Calculated properties

ZnScON (P3m1), spin-paired calculation
functional: HSE06+D3
atomic volume: 11.6 Å³/atom

TiAu5Cd (Cm)
functional: r2SCAN
atomic volume: 17.7 Å³/atom

Rh5Ga4Ge (R-3m)
functional: r2SCAN
atomic volume: 13.7 Å³/atom

MgNiSi (Pnma)
functional: LDA
atomic volume: 13.6 Å³/atom

PbCuI3 (R3m)
functional: r2SCAN+rVV10
atomic volume: 35.7 Å³/atom

Sc2CF2 (P-3m1)
functional: r2SCAN
atomic volume: 12.6 Å³/atom

PbBiSbO6 (P312)
functional: r2SCAN+rVV10
atomic volume: 14.1 Å³/atom

Ca2O(OH)2 (P-3m1)
functional: r2SCAN
atomic volume: 12.0 Å³/atom

Rb2PdPt2S4 (Fmmm)
functional: r2SCAN+rVV10
atomic volume: 24.4 Å³/atom

TiOCl (Pmmn)
functional: r2SCAN+D4
atomic volume: 17.1 Å³/atom
experimental value: volume = 17.06 Å³/atom (diffraction)

MgIn2Se4 (Imma)
functional: HSE06+D3
atomic volume: 24.6 Å³/atom

ZrNbCo2As2 (P21/m)
functional: r2SCAN
atomic volume: 14.5 Å³/atom

TiSe3 (P21/m)
functional: vdW-DF-cx
atomic volume: 20.6 Å³/atom

CuI (F-43m)
functional: r2SCAN
atomic volume: 27.0 Å³/atom
experimental value: CuI (P63mc): volume = 28.51 Å³/atom (diffraction)

CdCl2 (P-31m)
functional: r2SCAN+D4
atomic volume: 24.2 Å³/atom
experimental value: CdCl2 (R-3m): volume = 24.94 Å³/atom (diffraction)

Th2N2Te (I4/mmm)
functional: r2SCAN
atomic volume: 22.2 Å³/atom
experimental value: volume = 21.81 Å³/atom (diffraction)